{"formula": "ordered Sr0.5Ca0.5S", "sg": "R-3m", "xc": "DFT (PBEsol)", "remark": "doubtful", "average lattice thermal conductivity at 300 K [W/m-K]": 8.846, "c-axis lattice thermal conductivity at 300 K [W/m-K]": 7.767, "directionally averaged lattice thermal conductivity at 300 K without isotope scattering [W/m-K]": 9.064}
{"formula": "Al1 B2 N3", "sg": "Cmc21", "case": "P = 8 GPa", "xc": "PET-MAD-S 1.6 (machine-learned potential)", "average lattice thermal conductivity at 300 K [W/m-K]": 126.3, "directionally averaged lattice thermal conductivity at 300 K without isotope scattering [W/m-K]": 131.4}
{"formula": "gallium aluminum nitride GaAl2N3", "sg": "P4/nmm", "case": "P = 20 GPa", "xc": "PET-OMAD-S (machine-learned potential)", "average lattice thermal conductivity at 300 K [W/m-K]": 40.63, "κL (⊥ c, 300 K) [W/m-K]": 44.52, "c-axis lattice thermal conductivity at 300 K [W/m-K]": 32.84, "directionally averaged lattice thermal conductivity at 300 K without isotope scattering [W/m-K]": 41.01}
{"formula": "Bi1 O1 Sb1 Sr4", "sg": "I4mm", "xc": "DFT (PBEsol)", "remark": "doubtful", "average lattice thermal conductivity at 300 K [W/m-K]": 2.075, "κL (⊥ c, 300 K) [W/m-K]": 2.490, "c-axis lattice thermal conductivity at 300 K [W/m-K]": 1.247, "directionally averaged lattice thermal conductivity at 300 K without isotope scattering [W/m-K]": 2.080}
{"formula": "As1 P3", "sg": "R3", "xc": "PET-OMAD-S (machine-learned potential)", "average lattice thermal conductivity at 300 K [W/m-K]": 12.83, "κL (⊥ c, 300 K) [W/m-K]": 12.86, "c-axis lattice thermal conductivity at 300 K [W/m-K]": 12.76, "directionally averaged lattice thermal conductivity at 300 K without isotope scattering [W/m-K]": 12.83}
{"formula": "delafossite AgInO2", "xc": "DFT (PBEsol)", "average lattice thermal conductivity at 300 K [W/m-K]": 17.09, "directionally averaged lattice thermal conductivity at 300 K without isotope scattering [W/m-K]": 17.17}
{"formula": "magnesium hafnium oxide Mg2HfO4", "sg": "C2/m", "xc": "PET-OMAD-S (machine-learned potential)", "average lattice thermal conductivity at 300 K [W/m-K]": 12.57, "directionally averaged lattice thermal conductivity at 300 K without isotope scattering [W/m-K]": 12.66}
{"formula": "MgZn2SSe2", "sg": "I-4m2", "case": "+2% biaxial strain in the (100) plane", "xc": "PET-OMAD-S (machine-learned potential)", "average lattice thermal conductivity at 300 K [W/m-K]": 11.36, "κL (⊥ c, 300 K) [W/m-K]": 13.00, "directionally averaged lattice thermal conductivity at 300 K without isotope scattering [W/m-K]": 11.82}
{"formula": "Al1 C2 Li1 O6", "sg": "R-3", "xc": "r2SCAN meta-GGA", "average lattice thermal conductivity at 300 K [W/m-K]": 11.87, "κL (⊥ c, 300 K) [W/m-K]": 15.27, "c-axis lattice thermal conductivity at 300 K [W/m-K]": 5.085, "directionally averaged lattice thermal conductivity at 300 K without isotope scattering [W/m-K]": 11.94}
{"formula": "InAl4N5", "sg": "R-3m", "case": "at 8 GPa", "xc": "PET-MAD-S 1.6+D3(BJ) (machine-learned potential)", "average lattice thermal conductivity at 300 K [W/m-K]": 20.60, "κL (⊥ c, 300 K) [W/m-K]": 23.47, "c-axis lattice thermal conductivity at 300 K [W/m-K]": 14.87, "directionally averaged lattice thermal conductivity at 300 K without isotope scattering [W/m-K]": 20.62}
{"formula": "lithium beryllium nitride LiBeN", "sg": "P21/c", "xc": "PET-OMat-S (machine-learned potential)", "average lattice thermal conductivity at 300 K [W/m-K]": 13.96, "directionally averaged lattice thermal conductivity at 300 K without isotope scattering [W/m-K]": 14.24}
{"formula": "Ga6AlAs7", "sg": "R3m", "xc": "PET-MAD-S 1.6 (machine-learned potential)", "average lattice thermal conductivity at 300 K [W/m-K]": 29.47, "κL (⊥ c, 300 K) [W/m-K]": 32.53, "c-axis lattice thermal conductivity at 300 K [W/m-K]": 23.34, "directionally averaged lattice thermal conductivity at 300 K without isotope scattering [W/m-K]": 30.00}
{"formula": "MgSnO3", "sg": "R3c", "xc": "PET-OMAD-S (machine-learned potential)", "average lattice thermal conductivity at 300 K [W/m-K]": 15.29, "κL (⊥ c, 300 K) [W/m-K]": 14.64, "c-axis lattice thermal conductivity at 300 K [W/m-K]": 16.58, "directionally averaged lattice thermal conductivity at 300 K without isotope scattering [W/m-K]": 15.68, "lab value": "MgSnO3 (phase not stated): thermal conductivity = 0.0808 W/(cm K) (321.7 K, bulk density 5.18 g/cm3, water absorption 0.26%), thermal conductivity = 0.0761 W/(cm K) (317.3 K, bulk density 5.18 g/cm3, water absorption 0.26%)"}
{"formula": "Al2 N1 P1", "sg": "Pmn21", "case": "-2% isotropic strain within the (001) plane", "xc": "PET-MAD-S 1.6 (machine-learned potential)", "average lattice thermal conductivity at 300 K [W/m-K]": 41.56, "directionally averaged lattice thermal conductivity at 300 K without isotope scattering [W/m-K]": 41.56}
{"formula": "rhombohedral LaAlO3", "xc": "PET-MAD-S 1.6 (machine-learned potential)", "average lattice thermal conductivity at 300 K [W/m-K]": 10.44, "κL (⊥ c, 300 K) [W/m-K]": 10.21, "c-axis lattice thermal conductivity at 300 K [W/m-K]": 10.91, "directionally averaged lattice thermal conductivity at 300 K without isotope scattering [W/m-K]": 10.45, "lab value": "thermal conductivity = 0.32 W/(cm K) (single crystal, substrate at superconducting YBCO bolometer operating temperature), thermal conductivity = 11.5 W/(m K) (295 K, dc heated bar), thermal conductivity = 9 W/(m K) (295 K)"}
{"formula": "ordered Sc0.6In0.4N", "sg": "R-3m", "xc": "DFT (PBEsol)", "remark": "doubtful", "average lattice thermal conductivity at 300 K [W/m-K]": 10.11, "c-axis lattice thermal conductivity at 300 K [W/m-K]": 6.790, "directionally averaged lattice thermal conductivity at 300 K without isotope scattering [W/m-K]": 10.12}